{"formula": "Pt4SiGe3", "sg": "Pm, #6", "case": "-0.5% biaxial strain parallel to (010)", "xc": "PW91", "DOS near EF (about ±0.2 eV) [states/eV per atom]": 0.242}
{"formula": "Hf4C3N", "sg": "R-3m, #166", "case": "+0.5% biaxial strain parallel to (0001)", "xc": "AM05", "DOS near EF (about ±0.2 eV) [states/eV per atom]": 0.148}
{"formula": "NbMgPBr", "sg": "Pmm2, #25", "xc": "PBEsol", "DOS near EF (about ±0.2 eV) [states/eV per atom]": 0.640, "Fermi velocity averaged over the Fermi surface [10⁵ m/s]": 3.482}
{"formula": "NbMoN2", "sg": "P-3m1", "case": "-3% uniaxial strain along [0001], other dimensions held", "xc": "PW91", "DOS near EF (about ±0.2 eV) [states/eV per atom]": 0.371}
{"formula": "tantalum(IV) sulfide", "case": "2D form, both in-plane lattice constants changed by +3%", "xc": "LDA", "DOS near EF (about ±0.2 eV) [states/eV per atom]": 0.557, "strain energy [meV per atom]": 21.16, "average in-plane stress σ2D (+ tensile, − compressive) [N/m]": 3.390}
{"formula": "rock-salt NbC", "sg": "Fm-3m", "case": "on the lattice of NbN", "xc": "LDA", "DOS near EF (about ±0.2 eV) [states/eV per atom]": 0.338, "Fermi velocity averaged over the Fermi surface [10⁵ m/s]": 8.571}
{"formula": "L10 PdPt", "xc": "r2SCAN", "DOS near EF (about ±0.2 eV) [states/eV per atom]": 1.811}
{"formula": "B2 FeRh", "sg": "Pm-3m, #221", "xc": "PW91", "DOS near EF (about ±0.2 eV) [states/eV per atom]": 1.024, "Fermi velocity averaged over the Fermi surface [10⁵ m/s]": 3.106, "spin polarization near the Fermi level [%]": -73.90, "maximum atom-resolved spin moment [Bohr magnetons]": 3.137, "experiment": "ordered moment = 3.3 μB (for Fe, neutron diffraction)"}
{"formula": "CoTi", "sg": "Pm-3m", "case": "on the lattice of CoFe", "xc": "LAK", "DOS near EF (about ±0.2 eV) [states/eV per atom]": 0.556, "maximum atom-resolved spin moment [Bohr magnetons]": 1.346}
{"formula": "Pt3PdGe2Si2", "sg": "Pm, #6", "case": "lattice fixed to that of PdNi3Ge2Si2", "xc": "PBE", "DOS near EF (about ±0.2 eV) [states/eV per atom]": 0.217}
{"formula": "Ti5C2N3", "sg": "R-3m, #166", "case": "lattice fixed to that of Zr5C2N3", "xc": "LDA", "DOS near EF (about ±0.2 eV) [states/eV per atom]": 0.467}
{"formula": "VZrSi", "sg": "P4/nmm, #129", "case": "+3% shear deformation between [001] and [100]", "xc": "PBE", "DOS near EF (about ±0.2 eV) [states/eV per atom]": 0.500, "strain energy [meV per atom]": 4.792, "tangential stress [GPa]": 3.100}
{"formula": "L21 GaMnCo2", "xc": "LDA", "DOS near EF (about ±0.2 eV) [states/eV per atom]": 0.525, "Fermi velocity averaged over the Fermi surface [10⁵ m/s]": 1.849, "spin polarization near the Fermi level [%]": 83.16, "maximum atom-resolved spin moment [Bohr magnetons]": 2.485, "experiment": "ordered moment = 3 μB (L21, for Mn)"}
{"formula": "Ta2Zr", "sg": "Fd-3m, #227", "xc": "r2SCAN", "DOS near EF (about ±0.2 eV) [states/eV per atom]": 2.133}
{"formula": "CuGaSSe", "sg": "P3m1", "xc": "PBE+D3", "DOS near EF (about ±0.2 eV) [states/eV per atom]": 0.261, "Fermi velocity averaged over the Fermi surface [10⁵ m/s]": 2.400}
{"formula": "trimolybdenum silicide", "sg": "Fm-3m, #225", "case": "lattice fixed to that of Fe3Si", "xc": "r2SCAN", "DOS near EF (about ±0.2 eV) [states/eV per atom]": 0.470, "Fermi velocity averaged over the Fermi surface [10⁵ m/s]": 6.338}
{"formula": "D019 SnTi3", "xc": "PBE", "DOS near EF (about ±0.2 eV) [states/eV per atom]": 1.029}
{"formula": "Ni2AlSb", "sg": "P4mm", "case": "+3% biaxial strain in the (100) plane", "xc": "LDA (VWN)", "DOS near EF (about ±0.2 eV) [states/eV per atom]": 0.392, "Fermi velocity averaged over the Fermi surface [10⁵ m/s]": 4.967}
{"formula": "tetragonal RhTi", "case": "+1.2% biaxial strain parallel to (001)", "xc": "r2SCAN", "DOS near EF (about ±0.2 eV) [states/eV per atom]": 1.175, "Fermi velocity averaged over the Fermi surface [10⁵ m/s]": 3.662, "average in-plane stress (tensile positive) [GPa]": 2.012}
{"formula": "Ga3InTe4", "sg": "P3m1, #156", "case": "+1.5% biaxial strain parallel to (0001)", "xc": "LDA", "remark": "doubtful", "DOS near EF (about ±0.2 eV) [states/eV per atom]": 0.026}
{"formula": "PdTh", "sg": "Pnma, #62", "case": "+1.5% biaxial strain parallel to (001)", "xc": "LDA", "DOS near EF (about ±0.2 eV) [states/eV per atom]": 0.876}
{"formula": "L12 PtFe3", "sg": "Pm-3m, #221", "xc": "PBEsol", "DOS near EF (about ±0.2 eV) [states/eV per atom]": 1.158, "Fermi velocity averaged over the Fermi surface [10⁵ m/s]": 3.181, "spin polarization near the Fermi level [%]": -36.70, "Hill-averaged shear modulus GH [GPa]": 59.78, "Hill-averaged Young's modulus [GPa]": 162.5, "single-crystal elastic constant C11 [GPa]": 225.6}
{"formula": "PbHgMn4", "sg": "P-6m2, #187", "xc": "LDA", "DOS near EF (about ±0.2 eV) [states/eV per atom]": 1.020, "spin polarization near the Fermi level [%]": 17.72, "maximum atom-resolved spin moment [Bohr magnetons]": 3.155}
{"formula": "AlRu2W", "sg": "Fm-3m, #225", "xc": "optB88-vdW", "DOS near EF (about ±0.2 eV) [states/eV per atom]": 1.042, "Fermi velocity averaged over the Fermi surface [10⁵ m/s]": 2.422}
{"formula": "NbSnSe4", "sg": "P-3m1", "xc": "PBE+D3(BJ)", "DOS near EF (about ±0.2 eV) [states/eV per atom]": 0.378}
{"formula": "NiCoTiSi6", "sg": "I4mm, #107", "case": "[100] axis strained by +4.5%, remaining dimensions unchanged", "xc": "PBE", "remark": "doubtful: the k-mesh, or the interpolation on it, may be too coarse", "DOS near EF (about ±0.2 eV) [states/eV per atom]": 0.363}
{"formula": "Zr2GeO6", "sg": "I4/mmm, #139", "xc": "PBEsol", "DOS near EF (about ±0.2 eV) [states/eV per atom]": 0.050}
{"formula": "NbZrO4", "sg": "P-4m2, #115", "xc": "PBEsol", "DOS near EF (about ±0.2 eV) [states/eV per atom]": 0.633}
{"formula": "NbTa", "sg": "P4/nmm, #129", "case": "-1% biaxial strain parallel to (001)", "xc": "PBE", "DOS near EF (about ±0.2 eV) [states/eV per atom]": 1.460, "strain energy [meV per atom]": 2.520, "average in-plane stress (tensile positive) [GPa]": -2.190}
{"formula": "Nb2PbSrO6", "sg": "P4/mmm, #123", "xc": "PBE", "DOS near EF (about ±0.2 eV) [states/eV per atom]": 0.311}
{"formula": "ScAgO3", "sg": "Pm-3m", "case": "on the lattice of LaAgO3", "xc": "WC", "remark": "doubtful", "DOS near EF (about ±0.2 eV) [states/eV per atom]": 0.222}
{"formula": "MoW", "sg": "Cmmm, #65", "case": "+0.8% biaxial strain parallel to (100)", "xc": "LDA", "DOS near EF (about ±0.2 eV) [states/eV per atom]": 0.557, "Fermi velocity averaged over the Fermi surface [10⁵ m/s]": 7.836, "strain energy [meV per atom]": 3.183, "average in-plane stress (tensile positive) [GPa]": 4.569}